Calculated properties

[r2SCAN0] tetragonal WO3 (P4/nmm): average volume per atom = 14 Å^3/atom [measured: volume = 13.83 Å³/atom (diffraction)]